Simulation summary

We ran the Boltzmann equation for a metal (on r2SCAN's electron-phonon coupling, with PBEsol's spin-orbit correction) on Ga2Ta3 [No. 127] (spin-orbit: if heavy) and found that its ρ_ph(300 K) is 18.90 μΩ·cm, its lowest principal value of ρ_e-ph at 300 K from r2SCAN with any correction for spin-orbit interaction is 11.23 μΩ·cm, its resistivity anisotropy ρ_max/ρ_min (r2SCAN, with any spin-orbit correction) is 2.56, its r2SCAN electron mean free path at 300 K, including any spin-orbit correction is 11.1 nm, its electron Drude lifetime τ_D at T = 300 K from r2SCAN, with spin–orbit correction if any is 19.4 fs and its electrical resistivity of a square nanowire 8 nm wide at 300 K (r2SCAN, with any SOC correction) is 22.4 μΩ·cm.
When AlBe9Co2 [No. 115] (spin-orbit: if heavy) is calculated with phonons alone in r2SCAN, at 300 K, the ρ_ph(300 K) is 17.46 μΩ·cm and the r2SCAN electron mean free path at 300 K, including any spin-orbit correction is 10.1 nm.
When Cu2Si2Sr [No. 139] (spin-orbit: if heavy) is calculated with phonons alone in r2SCAN, at 300 K, the ρ_ph(300 K) is 10.05 μΩ·cm and the r2SCAN electron mean free path at 300 K, including any spin-orbit correction is 12.7 nm.
We ran phonons alone in r2SCAN, at 300 K on Ga3Nb2Zn3 [No. 69] (spin-orbit: if heavy) and found that its ρ_ph(300 K) is 12.76 μΩ·cm and its r2SCAN electron mean free path at 300 K, including any spin-orbit correction is 12.8 nm.
We ran phonons alone in PBEsol, with the spins held in order, at 300 K on CoMn2 [No. 139] (remark: relaxed again to a volume 11% smaller than its try's) and found that its ρ_ph(300 K) is 23.71 μΩ·cm and its phonon-limited electron mean free path at 300 K is 20.4 nm.
When hexagonal Si3Ti5 (spin-orbit: if heavy) is calculated with phonons alone in r2SCAN, at 300 K, the ρ_ph(300 K) is 46.14 μΩ·cm and the electronic mean free path ℓ at T = 300 K is 4.8 nm. As measured, it has a resistivity of 55 μΩ cm (D8_8, Mn5Si3 type).
We ran the Boltzmann equation for a metal (on r2SCAN's electron-phonon coupling, with PBEsol's spin-orbit correction) on In2BiTe [P4/mmm] (spin-orbit: if heavy) and found that its ρ_ph(300 K) is 33.28 μΩ·cm, its lowest principal value of ρ_e-ph at 300 K from r2SCAN with any correction for spin-orbit interaction is 32.68 μΩ·cm, its resistivity anisotropy ρ_max/ρ_min (r2SCAN, with any spin-orbit correction) is 1.03, its r2SCAN electron mean free path at 300 K, including any spin-orbit correction is 5.6 nm, its electron Drude lifetime τ_D at T = 300 K from r2SCAN, with spin–orbit correction if any is 4.7 fs and its electrical resistivity of a square nanowire 8 nm wide at 300 K (r2SCAN, with any SOC correction) is 40.9 μΩ·cm.
We ran the Boltzmann equation for a metal (on r2SCAN's electron-phonon coupling, with PBEsol's spin-orbit correction) on Ta2BC [Cmcm] (spin-orbit: if heavy) and found that its ρ_ph(300 K) is 35.44 μΩ·cm, its lowest principal value of ρ_e-ph at 300 K from r2SCAN with any correction for spin-orbit interaction is 30.23 μΩ·cm, its resistivity anisotropy ρ_max/ρ_min (r2SCAN, with any spin-orbit correction) is 1.40, its r2SCAN electron mean free path at 300 K, including any spin-orbit correction is 4.6 nm, its electron Drude lifetime τ_D at T = 300 K from r2SCAN, with spin–orbit correction if any is 5.8 fs and its electrical resistivity of a square nanowire 8 nm wide at 300 K (r2SCAN, with any SOC correction) is 41.4 μΩ·cm.
When ZnAl4 [I4/m] (spin-orbit: if heavy) is calculated with phonons alone in r2SCAN, at 300 K, the ρ_ph(300 K) is 3.06 μΩ·cm and the r2SCAN electron mean free path at 300 K, including any spin-orbit correction is 19.8 nm.
When CV2 [No. 62] (spin-orbit: if heavy) is calculated with phonons alone in r2SCAN, at 300 K, the ρ_ph(300 K) is 40.64 μΩ·cm and the r2SCAN electron mean free path at 300 K, including any spin-orbit correction is 9.1 nm.
When HfTaAl6 [P4/mmm] (spin-orbit: if heavy) is calculated with the Boltzmann equation for a metal (on r2SCAN's electron-phonon coupling, with PBEsol's spin-orbit correction), the ρ_ph(300 K) is 16.49 μΩ·cm, the lowest principal value of ρ_e-ph at 300 K from r2SCAN with any correction for spin-orbit interaction is 14.87 μΩ·cm, the resistivity anisotropy ρ_max/ρ_min (r2SCAN, with any spin-orbit correction) is 1.42, the r2SCAN electron mean free path at 300 K, including any spin-orbit correction is 18.9 nm, the electron Drude lifetime τ_D at T = 300 K from r2SCAN, with spin–orbit correction if any is 31.3 fs and the electrical resistivity of a square nanowire 8 nm wide at 300 K (r2SCAN, with any SOC correction) is 49.2 μΩ·cm.
We ran phonons alone in r2SCAN, at 300 K on InPRh2 [No. 59] (spin-orbit: if heavy) and found that its ρ_ph(300 K) is 14.88 μΩ·cm and its r2SCAN electron mean free path at 300 K, including any spin-orbit correction is 10.7 nm.
We ran phonons alone in r2SCAN, at 300 K on As2SeY3 [No. 71] (spin-orbit: if heavy) and found that its ρ_ph(300 K) is 16.95 μΩ·cm and its r2SCAN electron mean free path at 300 K, including any spin-orbit correction is 13.3 nm.
When Sc3As2S [P63/mmc] (spin-orbit: if heavy) is calculated with phonons alone in r2SCAN, at 300 K, the ρ_ph(300 K) is 24.47 μΩ·cm and the r2SCAN electron mean free path at 300 K, including any spin-orbit correction is 10.2 nm.
When AlCu2Sc [No. 225] (spin-orbit: if heavy) is calculated with phonons alone in r2SCAN, at 300 K, the ρ_ph(300 K) is 13.41 μΩ·cm and the r2SCAN electron mean free path at 300 K, including any spin-orbit correction is 10.2 nm.
When V2NH [R-3m] (spin-orbit: if heavy) is calculated with phonons alone in r2SCAN, at 300 K, the ρ_ph(300 K) is 20.50 μΩ·cm and the r2SCAN electron mean free path at 300 K, including any spin-orbit correction is 5.0 nm.
When HfMn2FeCo4 [P4/mmm] is calculated with phonons alone in PBEsol, with the spins held in order, at 300 K, the ρ_ph(300 K) is 14.56 μΩ·cm and the phonon-limited electron mean free path at 300 K is 18.9 nm.
When BCMg2 [No. 160] (spin-orbit: if heavy) is calculated with phonons alone in r2SCAN, at 300 K, the ρ_ph(300 K) is 8.61 μΩ·cm and the r2SCAN electron mean free path at 300 K, including any spin-orbit correction is 12.4 nm.
When Ba3PdSi5 [No. 189] (spin-orbit: if heavy) is calculated with phonons alone in r2SCAN, at 300 K, the ρ_ph(300 K) is 146.34 μΩ·cm and the r2SCAN electron mean free path at 300 K, including any spin-orbit correction is 3.8 nm.
When Hf4Ni3CuSn4 [P-43m] (spin-orbit: if heavy) is calculated with the Boltzmann equation for a metal (on r2SCAN's electron-phonon coupling, with PBEsol's spin-orbit correction), the ρ_ph(300 K) is 23.75 μΩ·cm, the lowest principal value of ρ_e-ph at 300 K from r2SCAN with any correction for spin-orbit interaction is 23.75 μΩ·cm, the resistivity anisotropy ρ_max/ρ_min (r2SCAN, with any spin-orbit correction) is 1.00, the electronic mean free path ℓ at T = 300 K is 12.7 nm, the electron Drude lifetime τ_D at T = 300 K from r2SCAN, with spin–orbit correction if any is 25.6 fs and the electrical resistivity of a square nanowire 8 nm wide at 300 K (r2SCAN, with any SOC correction) is 46.3 μΩ·cm.
We ran phonons alone in r2SCAN, at 300 K on Ge4In3Rh3 [No. 229] (spin-orbit: if heavy) and found that its ρ_ph(300 K) is 33.91 μΩ·cm and its r2SCAN electron mean free path at 300 K, including any spin-orbit correction is 8.0 nm.
When C7Mo4Ti3 [No. 156] (spin-orbit: if heavy) is calculated with phonons alone in r2SCAN, at 300 K, the ρ_ph(300 K) is 27.84 μΩ·cm and the r2SCAN electron mean free path at 300 K, including any spin-orbit correction is 13.3 nm.
We ran phonons alone in PBEsol, with the spins held in order, at 300 K on AlFe [No. 123] and found that its ρ_ph(300 K) is 46.48 μΩ·cm and its phonon-limited electron mean free path at 300 K is 4.6 nm. When AlFe (Pm-3m) is measured, the resistivity is 56.7 μΩ cm (295 K).
When VMnFe5Co [C2/m] is calculated with phonons alone in PBEsol, with the spins held in order, at 300 K, the ρ_ph(300 K) is 18.40 μΩ·cm and the phonon-limited electron mean free path at 300 K is 5.6 nm.
We ran phonons alone in PBEsol, with the spins held in order, at 300 K on CoNiPt [No. 40] and found that its ρ_ph(300 K) is 4.40 μΩ·cm and its phonon-limited electron mean free path at 300 K is 43.9 nm.
We ran phonons alone in r2SCAN, at 300 K on In2Ni3S2 shandite (spin-orbit: if heavy) and found that its ρ_ph(300 K) is 24.88 μΩ·cm and its r2SCAN electron mean free path at 300 K, including any spin-orbit correction is 8.7 nm.
When Ru4ZnSi3 [R-3m] (spin-orbit: if heavy) is calculated with phonons alone in r2SCAN, at 300 K, the ρ_ph(300 K) is 11.10 μΩ·cm and the r2SCAN electron mean free path at 300 K, including any spin-orbit correction is 12.6 nm.
We ran phonons alone in PBEsol, with the spins held in order, at 300 K on LuYFe4 [F-43m] (remark: relaxed again to a volume 9% smaller than its try's) and found that its ρ_ph(300 K) is 24.25 μΩ·cm and its phonon-limited electron mean free path at 300 K is 5.0 nm.
We ran the Boltzmann equation for a metal (on r2SCAN's electron-phonon coupling, with PBEsol's spin-orbit correction) on MgHg [Pm-3m] (spin-orbit: if heavy) and found that its ρ_ph(300 K) is 9.86 μΩ·cm, its lowest principal value of ρ_e-ph at 300 K from r2SCAN with any correction for spin-orbit interaction is 9.86 μΩ·cm, its resistivity anisotropy ρ_max/ρ_min (r2SCAN, with any spin-orbit correction) is 1.00, its r2SCAN electron mean free path at 300 K, including any spin-orbit correction is 9.5 nm, its electron Drude lifetime τ_D at T = 300 K from r2SCAN, with spin–orbit correction if any is 6.2 fs and its electrical resistivity of a square nanowire 8 nm wide at 300 K (r2SCAN, with any SOC correction) is 17.3 μΩ·cm.
We ran phonons alone in PBEsol, with the spins held in order, at 300 K on Fe2Ga [No. 65] and found that its ρ_ph(300 K) is 17.38 μΩ·cm and its phonon-limited electron mean free path at 300 K is 12.8 nm.
When FeNi6Zn [No. 123] is calculated with phonons alone in PBEsol, with the spins held in order, at 300 K, the ρ_ph(300 K) is 3.34 μΩ·cm and the phonon-limited electron mean free path at 300 K is 40.3 nm.
We ran phonons alone in PBEsol, with the spins held in order, at 300 K on B6Co23 [No. 225] and found that its ρ_ph(300 K) is 25.00 μΩ·cm and its phonon-limited electron mean free path at 300 K is 13.2 nm.